Benchmark for LiIrB (Fddd)

Volume: calculated: PBE 12.43 Å³/atom; r2SCAN 12.25 Å³/atom | measured: 12.21 Å³/atom (diffraction)